Computed values

formula  space group  system  measured  method  compression modulus [GPa]
ZnO  R-3m, rhombohedral  same cell size and shape as NiO  unstrained ZnO (wurtzite, P63mc): bulk modulus = 142.4 GPa  MACE-MPA-0 (machine-learned potential)  240
Ni3RuSi8  Cmmm, orthorhombic  -  -  PET-OMat-S (machine-learned potential)  158
Sn2Ni3Ag2  Cm, monoclinic  -  -  MACE-MPA-0 (machine-learned potential)  83
BiLiMg  F-43m, cubic  -  -  DFT (PBE)  33
Bi3Sr2Cs5  I4/mmm, tetragonal  -  -  PET-OMat-S (machine-learned potential)  12
rocksalt ScN  Fm-3m, cubic  -  bulk modulus = 221 GPa (powder, synchrotron XRD in a diamond anvil cell to 53.9 GPa)  DFT (PBE)  200
AlInN2  R-3m  on the lattice of ScInN2  -  DFT (PBEsol)  113
L10 PtFe  -  -  PtFe (L1_0 tetragonal, P4/mmm): bulk modulus = 231 GPa (300 K, high-pressure synchrotron powder XRD)  EAM (force field)  214